Calculated properties

HSE06 run on PbO₂ (lead dioxide), (010)-oriented slab, about 15 Å thick, with Se for the outermost O finished: workfunction = 5.6 eV
optB88-vdW run on ScZnIn₂, (001)-oriented slab, about 7 Å thick ({0001} on the underlying hexagonal axes), with Hg for the outermost In finished: workfunction = 4.2 eV
rVV10 run on TaGaOCl₄ [C2, #5], two-dimensional structure, 2 layers finished: electron affinity (EA) = 5.2 eV
PBEsol run on Mg2Pb2Se3Te [P1], neutral Mg vacancy (next to 5 Se and 1 Te), 32-atom cell, from the pure elements finished: E_form = 2.8 eV
HSE06 run on IrGaGe₂ [Cmcm, #63], (110) surface, 10.7 Å film finished: density of states within about 0.2 eV of the Fermi energy = 0.185 states/eV per atom
PET-OMat-S (machine-learned potential) run on Ba₃Au₈Sn₃ [C2/m, #12] finished: bulk modulus B0 = 52 GPa
MACE-MPA-0 (machine-learned potential) run on BaNiSi [P4/nmm, #129], (100) surface, 10.0 Å film finished: surface energy = 0.6 J/m^2
r2SCAN run on SrLa₃Ti₄O₁₂ [Pmm2, #25], Sr_La⁰ (site 3 of 3), 40-atom cell finished: average displacement of first-nearest-neighbor atoms away from the defect site = 0.064 Å, maximum atomic displacement in the host lattice = 0.083 Å
HSE06 run on CrGaSe₃ [P2₁/m, #11] finished: net magnetization = 0.6 μB per atom
r2SCAN run on NiAs-type titanium monoselenide, Sb_Ti, 1 in 18 finished: ΔE_sub = 4.2 eV
r2SCAN run on B1 uranium antimonide, Sbᵢ⁰, 32-atom cell finished: density of states within about 0.4 eV of the Fermi energy = 1.260 states/eV per atom, spin polarisation near the Fermi level = 75.83 %, total spin magnetic moment of the cell = 43.47 Bohr magnetons, highest spin moment of any atom = 2.584 Bohr magnetons
TM run on HfPt₂S₃Se₃, Te_S (site 2 of 3) in a sheet, 1 in 9 finished: computed largest Eg near the Fermi energy = 0.933 eV, computed E_LUMO − E_HOMO = 0.933 eV
r2SCAN run on Ru2IrSi3 [P4/mmm], (110) surface, 6.3 Å film finished: surface energy = 1.1 J/m^2
r2SCAN run on Cu4Ge2Te5Se [P1] finished: volume = 26 A^3/atom
HISS run on GdB₂ (gadolinium diboride), (112̄0)-oriented slab, about 8 Å thick, with Sc for the outermost Gd finished: workfunction = 3.7 eV
LDA run on NiAu₂ [I4/mmm, #139] finished: density of states within about 0.2 eV of the Fermi energy = 0.874 states/eV per atom, average band velocity magnitude at EF = 3.548 10⁵ m/s
PBEsol run on CaRh₂B₂ [Fddd, #70], V_B⁰, 30-atom cell, from the pure elements finished: E_form = 1.7 eV
PBEsol run on ScRuGa₅ [P4/mmm, #123], Ga_Sc⁰, 28-atom cell finished: density of states within about 0.4 eV of the Fermi energy = 0.416 states/eV per atom
HSE06 run on La₃NTeSe [P2₁/m, #11], (010) surface, 8.4 Å film finished: computed E_gap = 0.0 eV
HSE06 run on Zr₃Mn₃Ir₃SiGe₂ [Imm2, #44] finished: enthalpy of formation = -0.3 eV per atom
MACE-MPA-0 (machine-learned potential) run on MoRh4Pt4 [I4/mmm], (100) surface, 8.2 Å film finished: surface energy = 2.2 J/m^2
HSE06 run on HfZrMoN₃ [P6₃mc, #186], Mo_Zr⁰, 48-atom cell finished: density of states within about 0.4 eV of the Fermi energy = 0.386 states/eV per atom
WC run on TiNbGe [P6̄2m, #189] finished: density of states within about 0.2 eV of the Fermi energy = 0.754 states/eV per atom
r²SCAN+rVV10 run on V₂FePt₃ [Cmmm, #65], (010) surface, 5.7 Å film (remark: not the ground state) finished: net magnetization = 1.1 μB per atom
HSE06 run on SrMnO3 [Pm-3m] (remark: doubtful) finished: computed E_gap = 0.5 eV; vs experiment: SrMnO3 (4H hexagonal perovskite, P63/mmc): band gap 2.5 eV (film, UV-Vis transmission)
HISS run on IrPdSi₂ [P2₁/m, #11], (010) surface, 10.5 Å film finished: density of states within about 0.2 eV of the Fermi energy = 0.222 states/eV per atom
HSEsol run on La₂Pd₆B [R3̄m, #166], (0001) surface, 10.3 Å film finished: density of states within about 0.2 eV of the Fermi energy = 0.264 states/eV per atom
mBEEF run on TiRuRhZn, (110) film, about 8 Å thick, with Pd for the outermost Rh finished: workfunction = 4.5 eV
ωB97X run on Mg₄ZnCdO₆ [C2, #5] finished: computed E_gap = 8.6 eV
HISS run on Na2ZnPH [P21/m], (100) surface, 12.0 Å film (remark: doubtful: it includes the strain energy of another functional's geometry) finished: surface energy = 0.3 J/m^2
LDA run on In₂AlGa₃Te₅Se [Cm, #8] (remark: doubtful: it includes the strain energy of another functional's geometry) finished: In₂Ga₄Te₅Se–In₂Al₄Te₅Se mixing energy (Cm endmembers as reference) = -1.378 meV atom⁻¹
HISS run on Zr₂Zn₃Ga₃ [Pmmm, #47] finished: density of states within about 0.4 eV of the Fermi energy = 0.208 states/eV per atom